First-principles data

## Hf2Ni2Sn (P4/mbm), +1% uniaxial strain along [001], other dimensions held
SevenNet-0 (machine-learned potential) results
strain energy per atom: 0.888 meV atom⁻¹
stress along the uniaxial loading direction (positive for tension): 1.657 GPa

## niccolite (NiAs)
LDA results
remark: doubtful
mean Fermi speed: 5.535 10⁵ m/s

## tetragonal Pb$_{2}$ZrSnO$_{6}$ (lead zirconium tin oxide) (P4/mmm)
r2SCAN+rVV10 results
remark: doubtful
hole effective mass (harmonic mean over directions): 1.623 mₑ

## rhombohedral PbCdSSe (R3m), +2% (11$\bar{2}$0) biaxial strain
PBEsol results
(11$\bar{2}$0) out-of-plane strain: -1.922 %

## gamma-P$_{3}$N$_{5}$, -3.6% (001) biaxial strain
rSCAN results
calculated direct gap E$_{g}$,dir: 3.849 eV

## cubic Ta-W-Mo-Ru compound TaWMoRu (F$\bar{4}$3m)
MACE-MPA-0 (machine-learned potential) results
formation enthalpy: -0.09 eV/atom

## trigonal Cd$_{3}$S$_{2}$Te (P$\bar{3}$m1)
PET-MAD-S 1.6 (machine-learned potential) results
formation enthalpy: -0.60 eV/atom

## MgZn3O4 (I-42m), +3% biaxial strain in the (100) plane
r2SCAN results
strain energy per atom: 6.072 meV atom⁻¹
direction-averaged in-plane stress σ$_{ip}$ (positive for tension): 2.631 GPa

## HfPtSe$_{2}$Te$_{2}$, ultrathin sheet
PBEsol results
remark: doubtful: the gap is so narrow that the bands may be crossed or inverted
calculated energy band gap: 0.12 eV

## cubic K$_{2}$AgGaCl$_{6}$ (potassium silver gallium chloride) (Fm$\bar{3}$m), -1.5% (111) biaxial strain
HSE06@PBE results
calculated direct gap E$_{g}$,dir: 2.041 eV

## orthorhombic Ge$_{2}$Si (Cmcm)
PET-OMAD-S (machine-learned potential) results
isotropic shear modulus μ (Hill approximation): 44.76 GPa
modulus of elasticity (Hill average): 111.2 GPa

## beta-BiF$_{3}$
PBE results
remark: doubtful
hole effective mass (harmonic mean over directions): 2.523 mₑ

## hexagonal Zr$_{4}$CdAlC$_{2}$ (zirconium cadmium aluminum carbide) (P$\bar{6}$m2), +1.5% (0001) biaxial strain
PBE results
density of states within about 0.2 eV of the Fermi energy: 0.600 states/eV per atom
strain energy per atom: 6.239 meV atom⁻¹
direction-averaged in-plane stress σ$_{ip}$ (positive for tension): 3.993 GPa

## RuCoPt2Si8 (P2/m), P = 2.5 GPa
PBE results
a-axis length: 6.905 angstrom
cell length b: 3.914 angstrom
lattice constant c: 7.032 angstrom
crystallographic density D$_{x}$: 7.201 g/cc
mean distance to the closest neighbouring atom: 2.363 angstrom
mean distance between the platinum site and the 8 closest atoms: 2.498 angstrom

## elpasolite Cs$_{2}$AgSbCl$_{6}$
TPSS results
atomic volume: 31.6 Å3/atom
experimental value: volume = 30.32 Å³/atom (213 K, diffraction)

## tetragonal ordered AlP$_{0.25}$Sb$_{0.75}$ (P$\bar{4}$m2), shear strain of +3% between the [001] and [110] directions
PBEsol results
mean distance to the closest neighbouring atom: 2.563 angstrom
shortest P–neighbor distance in the first coordination shell: 2.446 angstrom
distance from P to its farthest first-shell neighbor: 2.464 angstrom

## monoclinic LaLuY$_{2}$O$_{6}$ (lanthanum lutetium yttrium oxide) (Pm), under uniaxial strain of -3% in the [010] direction, other dimensions fixed
HSE06 results
calculated direct gap E$_{g}$,dir: 5.441 eV

## rhombohedral LaBiAl$_{2}$O$_{6}$ (lanthanum bismuth aluminum oxide) (R32), shear strain of +3.38% between the [1$\bar{1}$00] and [0001] directions
PBEsol results
shortest Al–neighbor distance in the first coordination shell: 1.884 angstrom
distance from Al to its farthest first-shell neighbor: 1.937 angstrom

## orthorhombic Fe-Co-Pd-Ni compound FeCoPdNi (Pmm2), lattice parameters set to FePtPdNi values
PBE results
mean distance to the closest neighbouring atom: 2.621 angstrom
mean distance between the cobalt site and the 12 closest atoms: 2.648 angstrom

## WMo2ReS8 (Pmm2, no. 25)
r2SCAN+D3(BJ) results
density of states within about 0.4 eV of the Fermi energy: 0.243 states/eV per atom

## orthorhombic ordered Sn$_{0.2}$Si$_{0.8}$C (Imm2), +1% (001) biaxial strain
GFN1-xTB (tight binding) results
remark: doubtful
hole effective mass (harmonic mean over directions): 0.815 mₑ

## trigonal In$_{6}$PAs$_{5}$ (P3m1)
LDA results
compression modulus: 61 GPa

## trigonal Hf$_{3}$Nb$_{3}$C$_{4}$ (hafnium niobium carbide) (P3m1), P = 12 GPa
LDA results
density of states within about 0.2 eV of the Fermi energy: 0.551 states/eV per atom

## SrCaGa2H2F8 (I4/mmm), -1% biaxial strain in the (100) plane
PET-OMat-S (machine-learned potential) results
strain energy per atom: 1.304 meV atom⁻¹
direction-averaged in-plane stress σ$_{ip}$ (positive for tension): -1.564 GPa